Calculated properties

Ti2CrRuN4 (space group P-6m2) / SevenNet-l3i5 (machine-learned potential) / modulus of rigidity (Hill average) 58.26 GPa / Hill-averaged Young's modulus 162.9 GPa / elastic constant C11 383.2 GPa / elastic constant C12 210.0 GPa / elastic constant C13 153.0 GPa / elastic constant C33 627.2 GPa
Ca4As2BrI (space group R-3m) / PET-MAD-S 1.6 (machine-learned potential) / modulus of rigidity (Hill average) 20.72 GPa / Hill-averaged Young's modulus 51.49 GPa / elastic constant C11 65.69 GPa / elastic constant C12 21.12 GPa / elastic constant C13 19.27 GPa / elastic constant C33 51.71 GPa
TiCo4Cu (space group F-43m) / rev-vdW-DF2 / density of states N(E) averaged over approximately EF ± 0.2 eV 1.386 states/eV per atom / spin polarization ratio near the Fermi energy -60.95 % / maximum local spin moment 1.085 μ_B
Nb3Ru5Ni4 (space group Pmmm), -2% biaxial strain in the (100) plane / WC / density of states N(E) averaged over approximately EF ± 0.4 eV 0.842 states/eV per atom
BaPd2Sb2 (space group I4/mmm) / LDA / density of states N(E) averaged over approximately EF ± 0.2 eV 0.397 states/eV per atom
Zr3CuN (space group Cmcm) / r²SCAN / calculated energy gap 0.0 eV
Y3CoZn2 (space group P4/mmm) / optPBE-vdW / spin polarization ratio near the Fermi energy -9.78 % / maximum local spin moment 0.886 μ_B / E_MCA (positive: easy axis, negative: easy plane) 0.004 meV/atom / Ku 0.032 MJ/m³ / atomic orbital magnetic moment (most magnetic element) 0.061 μ_B
SrMnP (space group P4/nmm), at 1.5 GPa / r²SCAN (remark: doubtful) / average volume per atom 22 Å³/atom
BiInCl6 (space group R-3) / BEEF-vdW / bulk modulus 23 GPa
LaAlS3 (space group R-3c), +3% uniaxial strain along [1-100], other dimensions held / HSE06 / mean nearest-neighbor separation 2.490 Å / shortest S–neighbor distance in the first coordination shell 2.382 Å / longest S–neighbour distance in the first coordination sphere 2.457 Å
Sc5Cu4Al (space group P4/mmm), +4.5% uniaxial strain along [100] / r²SCAN / density of states N(E) averaged over approximately EF ± 0.2 eV 0.657 states/eV per atom / strain energy 8.163 meV/atom / stress along the uniaxial loading direction (positive for tension) 3.154 GPa
Sn3Ge3Se5Te (space group P4mm), -0.8% biaxial strain in the (001) plane / GW (G0W0@r²SCAN) / calculated energy gap 0.3 eV
Ca2NdRuO6 (space group Fm-3m), on the lattice of Ba2NdRuO6 / SOGGA11 (remark: doubtful) / calculated energy gap 0.0 eV
CaBiPO6 (space group P312) / r²SCAN / bulk modulus 117 GPa
FeCu3Ni3 (space group R3m) / GGA-PBEsol / volumetric mass density 9.212 g/cm^3 / mean nearest-neighbor separation 2.459 Å / a-axis lattice constant 2.482 Å / lattice parameter c 42.84 Å / ⟨d⟩ from the Cu site to its 12 NNs 2.499 Å
CuInTe2 (space group I-42d), -1.5% uniaxial strain along [001] / MS-PBEl / calculated minimum direct energy gap 0.199 eV; vs lab value: unstrained CuInTe2 (chalcopyrite, I-42d): band gap 0.95 eV (298 K)
Sc4FeAl3 (space group P4/mmm) / PET-OMat-S (machine-learned potential) / elastic constant C44 71.86 GPa / isotropic Poisson ratio (VRH) 0.255 / polycrystalline longitudinal elastic wave velocity vl 6.422 km/s / polycrystalline transverse sound velocity 3.681 km/s / θD from elastic constants 461.4 K
CdHfN2 (space group I41/amd), on the lattice of ZnHfN2 / HSE06 / calculated energy gap 1.8 eV
S (space group P-1), at 1 GPa / r²SCAN+D3(BJ) / calculated energy gap 2.4 eV; vs lab value: S (native sulfur, Fddd) at ambient pressure: band gap 2.6 eV (approximate)
rhombohedral BaBiO3, +2.4% shear strain between [0001] and [11-20] / PET-MAD-S 1.6 (machine-learned potential) / strain energy 0.954 meV/atom / shear stress τ 0.915 GPa
LaZrN2 (space group R-3m), +1.5% biaxial strain in the (0001) plane / SG4 / average volume per atom 14 Å³/atom
LaMn2Si2N (space group Cmmm), +0.5% uniaxial strain along [100] / TM / density of states N(E) averaged over approximately EF ± 0.4 eV 0.584 states/eV per atom / maximum local spin moment 2.181 μ_B
AlSeCl7 (space group P1) / r²SCAN+D3(BJ) / ΔHf -1.1 eV per atom
Cs2RbMnO4 (space group Imm2), spins up-up-down / r²SCAN / calculated energy gap 2.0 eV
rock-salt RbF (space group Fm-3m) / PBEsol+D3(BJ) / average volume per atom 21 Å³/atom; vs lab value: volume 22.43 Å³/atom (diffraction)
RuNi3Pt2 (space group P3m1), on the lattice of RuNi3Cu2 / r²SCAN / net spin moment 0.3 μB per atom
CoIrNiAl (space group Pmmm) / PET-OMat-S (machine-learned potential) (remark: without LO-TO splitting) / highest optical phonon frequency at Γ 336 cm^-1
CoMn (space group P4/mmm), on the lattice of IrMn / GGA-PBEsol / bulk modulus 44 GPa
GeZnO2 (space group P4mm) / r²SCAN+rVV10 / average volume per atom 14 Å³/atom
FePt5 (space group Cmmm) / PET-OMat-S (machine-learned potential) / average volume per atom 15 Å³/atom
TiZrN2 (space group C2/m) / GGA-PBEsol / ΔHf -1.9 eV per atom
AlB2-type HfB2 (space group P6/mmm) / AM05 / average volume per atom 10 Å³/atom; vs lab value: volume 9.90 Å³/atom (diffraction)